Compound; Symmetry; Case; Theory; Remark; Calculated minimum direct energy gap [eV]; measured
tetragonal Ba₂HfO₄ (barium hafnium oxide); I4/mmm; -; HSE06@PBE; -; 5.244; -
ordered Cd₀.₅Zn₀.₅S; -; thin (112̄0)-oriented layer, ca. 8 Å thick, in the ordered crystal's own setting, outermost S sites occupied by Te; WC; -; 2.146; -
indium phosphide; -; -; LDA; -; 0.484; band gap 1.29 eV (zinc-blende)
BiSbSe2Te; R3m; sheet, 3 layers; HSE06; -; 0.835; bulk BiSbSe2Te (tetradymite solid solution, R-3m): band gap 0.3 eV (77 K, scanning tunneling spectroscopy)
Sr2MgWO6; I4/m; -; PBEsol; -; 2.900; optical gap 3.6 eV (onset of absorption, approximate)
(001) cubic cobalt antimony sulfide surface; P2₁3; 8.8 Å thick film; HSE06; doubtful: the step to a band edge, which was taken from another method's bands, may not hold here; 1.195; CoSbS (Pbca): band gap 0.69 eV (undoped, from high-temperature resistivity, Arrhenius fit of resistivity)
beta-gallium selenide; -; isolated sheet, thickness 1 layer; LDA (VWN); -; 2.001; bulk GaSe (P63/mmc): smallest direct gap 1.97 eV (powder, diffuse reflectance)
trigonal SnSi₅ (tin silicide); P3m1; (112̄0) facet, film thickness: 6.0 Å, termination: H; PBE0; -; 2.801; -
(001) cristobalite-type germanium dioxide surface; P4₁2₁2; 5.5 Å thick film; HSE03; -; 3.346; bulk GeO2 (rutile, P42/mnm): band gap 4.68 eV
orthorhombic MgGeN2; Pna21; (010) surface, 6.7 Å film; PBE; -; 2.031; MgGeN2 (Pna21): band gap 4.28 eV (film, optical transmittance)
(001) α-cristobalite silica surface; P4₁2₁2; 6.9 Å thick film; HSE06@PBE; -; 5.601; bulk SiO2 (P42/mnm): optical gap 8.75 eV (single crystal, 290 K, optical absorption threshold)
orthorhombic germanium monosulfide; -; -; rev-vdW-DF2; -; 1.160; smallest direct gap 1.59 eV (single crystal, 295 K, photoreflectance)
CdZnSSe; R3m; -; PBEsol+D3(BJ); -; 0.433; Cd0.5Zn0.5S0.5Se0.5 (wurtzite, P63mc): band gap 2.43 eV (film, 300 K, optical transmission)
orthorhombic ordered W₀.₅Mo₀.₅S₂; Pmma; -; GLLB-SC; -; 1.806; W0.5Mo0.5S2 (alloy, P63/mmc): smallest direct gap 1.92 eV (80 K, reflectance)
Li3PSe4; I-42m; (100) surface, 8.9 Å film; HSE06; -; 2.152; -
Bi3SbTe6; Cm; sheet, 1 layer; HSE06@PBE; -; 1.590; -